{"compound": "K2NiF4-type Ca2GeO4", "space_group": "I4/mmm", "system": "-1.5% biaxial strain in the (001) plane", "method": "DFT (PBEsol)", "mean atomic volume [A^3/atom]": 11.4, "measured": "unstrained Ca2GeO4 (Pnma): volume 14.46 Å³/atom (295 K, diffraction)"}